DFT results

formula  symmetry  case  functional  remark  result  lab value
As3 La6 P2 Sb1  No. 8  -  r2SCAN+D3(BJ)-ATM  doubtful: it includes the strain energy of another functional's geometry  enthalpy of formation -1.77 eV/atom  -
Ga4Se3S2  C2/m  -  DFT-HSE06  -  theoretical band gap E_g 0.00 eV  -
HfPt6Ge6  P6/mmm  on the lattice of HfCo6Ge6  DFT (LDA)  doubtful  density of electronic states g(E) within roughly 0.4 eV on either side of the Fermi level 0.406 states/eV per atom  -
Sb1 Tl3  No. 221  -  DFT-HSE06  -  density of electronic states g(E) within roughly 0.4 eV on either side of the Fermi level 0.399 states/eV per atom  -
Fe5Sn2Si (iron tin silicide)  No. 65  -  DFT-PBEsol  not the ground state  lattice constant a 5.767 angstrom; cell length b 12.04 angstrom; c-axis length 5.770 angstrom; density 9.028 g/cm³; nearest-neighbor distance averaged over all atoms 2.471 angstrom  -
monoclinic Cu2SiS3  Cc  -  DFT-HSE06  -  shortest Cu–X distance (X in the first shell) 2.291 angstrom; longest Cu–neighbour distance in the first coordination sphere 2.385 angstrom  -
CsNa2As (cesium sodium arsenide)  No. 166  -  DFT (LDA)  doubtful: it includes the strain energy of another functional's geometry  enthalpy of formation -0.38 eV/atom  -
Cu6Fe2SnS8 (copper iron tin sulfide)  No. 115  +3% biaxial strain in the (001) plane  DFT-r2SCAN  not the ground state  density of electronic states g(E) within roughly 0.4 eV on either side of the Fermi level 0.429 states/eV per atom; spin polarisation near the Fermi level 27.85 %; largest local magnetic moment (spin contribution) 3.282 μB; total energy per atom referenced to zero strain 9.422 meV atom⁻¹; half-trace of the in-plane stress tensor (compression negative) 2.891 GPa  -
Rb-Na-Bi compound Rb2NaBi  No. 194  on the lattice of K2NaBi  PET-MAD-S 1.6 (machine-learned potential)  -  elastic tensor component C44 8.01 GPa; Voigt-Reuss-Hill Poisson ratio ν_VRH 0.241; longitudinal acoustic velocity (polycrystalline average) 2.692 km/s; speed of sound (shear waves, polycrystal) 1.573 km/s; Θ_D (elastic) 152.1 K  -
2H-BaNiO3  -  -2% biaxial strain in the (11-20) plane  DFT-r2SCAN  -  volume per atom 12.9 Å3/atom  unstrained BaNiO3 (P63/mmc): volume 13.20 Å³/atom (diffraction)
Hf2 S5 Ta1 Te1  No. 156  +1.6% biaxial strain in the (0001) plane, other dimensions held  DFT (LDA)  -  density of electronic states g(E) within roughly 0.2 eV on either side of the Fermi level 0.397 states/eV per atom  -
YIn2BiTe4 (yttrium indium bismuth telluride)  No. 10  -  DFT-PBEsol  doubtful: differences from other cells or methods may come from unequal k-meshes, smearings or other settings  bulk elastic modulus 35 GPa  -
Sn3Pt2S10  P-3m1  -  SevenNet-l3i5 (machine-learned potential)  doubtful: it includes the strain energy of another functional's geometry  enthalpy of formation -0.35 eV/atom  -
Y2AuPd3  P4mm  +1.5% uniaxial strain along [100]  HISS  doubtful  density of electronic states g(E) within roughly 0.2 eV on either side of the Fermi level 0.302 states/eV per atom  -
In2Au4BiSb  Amm2  -1.6% uniaxial strain along [010]  DFT-r2SCAN  -  lattice constant a 16.96 angstrom; cell length b 3.902 angstrom; c-axis length 10.80 angstrom; density 12.54 g/cm³; nearest-neighbor distance averaged over all atoms 2.842 angstrom; shortest In–X distance (X in the first shell) 2.850 angstrom  -
Al3 Ca3 Ge2 Nb1 O14  No. 150  -  DFT-r2SCAN  -  bulk elastic modulus 111 GPa  -
Rb-Au-Sn-Pb compound Rb2Au6SnPb  No. 160  -  TASK  -  absorption edge at α = 10 μm⁻¹ 0.820 eV; reflectance (589 nm) 39.68 %; index of refraction n for 589 nm light 2.518; optical constant k at λ = 589 nm 2.079; index of refraction n for 193 nm light 1.086; optical constant k at λ = 193 nm 1.365  -
Cu-In-Sn compound Cu4In2Sn  No. 166  -  PET-OMAD-S (machine-learned potential)  doubtful: it relaxed to a cell whose proportions differ from the given one's by over 8%  volume per atom 16.8 Å3/atom  -
Mo1 S2 Te2 W1  No. 164  -  r2SCAN+D3(BJ)  -  theoretical band gap E_g 0.00 eV  -
Ba2SrCl6 (barium strontium chloride)  No. 189  on the lattice of Ba2SrBr6  DFT-HSE06  -  theoretical band gap E_g 5.65 eV  -
NpOs2Si2 (neptunium osmium silicide)  No. 139  -  rMS-RPBEl  -  density of electronic states g(E) within roughly 0.2 eV on either side of the Fermi level 1.821 states/eV per atom; spin polarisation near the Fermi level 70.85 %; largest local magnetic moment (spin contribution) 3.296 μB  -
Cd2Zn2S3Te  R3m  -  SevenNet-l3i5 (machine-learned potential)  -  enthalpy of formation -0.59 eV/atom  -
RbY2TlSe4 (rubidium yttrium thallium selenide)  No. 187  -  SG4  -  direction-averaged hole mass m_h (harmonic mean) 0.601 m₀  -
C2 Cl4 N3 P1  No. 63  at 2 GPa  MS0  -  m_e* 3.24 m₀  -